First-principles data

* zinc-blende GaN (F-43m): PET-OMat-S (machine-learned potential) empirically predicted hardness H_V 16.00 GPa, polycrystalline longitudinal elastic wave velocity v_l 7.204 km s⁻¹, transverse elastic wave velocity in the polycrystal 4.233 km s⁻¹, θ_D^el 614.3 K [lab value: Knoop hardness 1830 kgf/mm² (zincblende); GaN (P63mc): longitudinal speed of sound 7.8 km/s (from the single-crystal elastic constants), transverse speed of sound 4.444 km/s (single crystal, average of measured single-crystal elastic constants), Debye temperature 600 K (298 K)]
* HgZn3Te4 (P3m1): Stillinger-Weber (force field) (remark: without LO-TO splitting) highest optical phonon frequency at Γ 274 cm-1
* GeSi₂O₆ (C2, No. 5): rigid-ion Morse (force field) volume 14 Å3/atom
* CdSnO2 (P4mm), at 3 GPa: HSE06@PBE calculated bandgap 0.8 eV
* InGaAl₄N₆ (Cm, No. 8), -1% biaxial strain in the (010) plane: PBE volume 11 Å3/atom
* ordered Cs₀.₅Na₀.₅F (P4/mmm, No. 123): PBE calculated bandgap 3.9 eV
* TiCrAlC (P6₃mc, No. 186): PET-OMat-S (machine-learned potential) C44 121.6 GPa, ν_VRH 0.193, polycrystalline longitudinal elastic wave velocity v_l 7.855 km s⁻¹, transverse elastic wave velocity in the polycrystal 4.845 km s⁻¹, θ_D^el 686.4 K
* ordered W₀.₂₅Mo₀.₇₅S₂ (Pmm2, No. 25): HSE06@PBE calculated minimum direct band gap 2.000 eV
* Sr2TiSnO6 (Fm-3m): r2SCAN volume 13 Å3/atom
* ordered Sn₀.₅Ge₀.₅O, ultrathin sheet, -1.2% uniaxial strain along a shortest lattice vector: r2SCAN ionization potential 5.8 eV
* ordered PbS₀.₂₅Se₀.₅Te₀.₂₅ (R3m, No. 160): GFN1-xTB (tight binding) volume 26 Å3/atom
* DyCoSn (Pnma, No. 62): PBE (remark: 4f levels left out) calculated gap between occupied and unoccupied bands at the sampled k-points (may overestimate the band gap, reported as 0 below 0.1 eV) 0.00 eV
* WMoO6 (P4cc), -1% biaxial strain in the (110) plane: PET-OMat-S (machine-learned potential) E_strain 2.156 meV per atom, average in-plane stress (tensile positive) -2.635 GPa
* CdZnTe2 (P3m1): PET-OMat-S+D3(BJ) (machine-learned potential) volume 31 Å3/atom
* In₃PAs₂ (I4̄m2, No. 119): GFN1-xTB (tight binding) C44 21.38 GPa, ν_VRH 0.366, empirically predicted hardness H_V 2.546 GPa, polycrystalline longitudinal elastic wave velocity v_l 3.887 km s⁻¹, transverse elastic wave velocity in the polycrystal 1.787 km s⁻¹, θ_D^el 198.5 K
* ordered Ge₀.₅Si₀.₅O₂ (C2, No. 5), +3% uniaxial strain along [001]: r2SCAN a 12.67 Å, b 5.027 Å, unit cell dimension c 8.770 Å, theoretical density 2.733 g/cc, mean nearest-neighbour distance 1.657 Å, smallest first-neighbour distance of silicon 1.614 Å
* Mo₂CrN₃ (P3̄m1, No. 164), at 1.5 GPa: rSCAN net magnetic moment μ 0.5 Bohr magnetons per atom
* hexagonal LuFeO₃ (P6₃cm, No. 185), -0.8% uniaxial strain along [0001]: CHGNet 0.3.0 (machine-learned potential) volume 12 Å3/atom [lab value: unstrained LuFeO3 (Pnma): volume 10.94 Å³/atom (diffraction)]
* β-Zn₂V₂O₇, +2% biaxial strain in the (010) plane: PBE+U (remark: doubtful) hole conductivity effective mass (directional harmonic mean) 2.675 m0
* Rb₅AuSe₃ (P6̄2m, No. 189), on the lattice of Rb5AgSe3: PBE (remark: doubtful) hole conductivity effective mass (directional harmonic mean) 2.545 m0
* Sr2TiNbO6 (P4/mmm): PBE N(E) within ~0.2 eV of E_F 0.213 states/eV per atom
* Co₅Ni₃SiGe₃ (P3m1, No. 156), at 8 GPa: PBEsol volume 11 Å3/atom
* GeBr₄ (P4̄3m, No. 215), +4.5% biaxial strain in the (001) plane: rev-vdW-DF2 (remark: doubtful) hole conductivity effective mass (directional harmonic mean) 2.446 m0
* tetragonal LiBO₂, -1.5% uniaxial strain along [001]: PET-OMAD-S (machine-learned potential) volume 7 Å3/atom [lab value: unstrained LiBO2 (P21/c): volume 9.26 Å³/atom (diffraction)]
* ordered AlTe₀.₂₅Se₀.₅S₀.₂₅ (P3m1, No. 156): PBE+D3(BJ) (remark: without LO-TO splitting) highest optical phonon frequency at Γ 462 cm-1
* L10 NiCu, +3% biaxial strain in the (100) plane: PBE volume 12 Å3/atom
* ordered In₀.₅Ga₀.₅Sb (P3m1, No. 156): r²SCAN+rVV10 (remark: doubtful) C44 21.42 GPa, ν_VRH 0.286, empirically predicted hardness H_V 3.709 GPa, polycrystalline longitudinal elastic wave velocity v_l 3.816 km s⁻¹, transverse elastic wave velocity in the polycrystal 2.088 km s⁻¹, θ_D^el 219.4 K
* Al4TeSeS2 (P3m1), on the lattice of Ga4TeSeS2: PBE+D3 calculated bandgap 0.8 eV
* ordered Cd₀.₅Zn₁.₅OTe (P4̄m2, No. 115): MACE-MPA-0 (machine-learned potential) formation energy -0.8 eV atom⁻¹
* Ti₂CuAl (Pmmm, No. 47): PBEsol N(E) within ~0.2 eV of E_F 0.956 states/eV per atom, ⟨v_F⟩ 3.165 10⁵ m/s
* Pt₆PbSb (P4/mmm, No. 123): RPBE (remark: doubtful) N(E) within ~0.2 eV of E_F 0.550 states/eV per atom
* WSe3 (P4/mbm): PBEsol (remark: doubtful: the gap is so narrow that the bands may be crossed or inverted) calculated minimum direct band gap 0.336 eV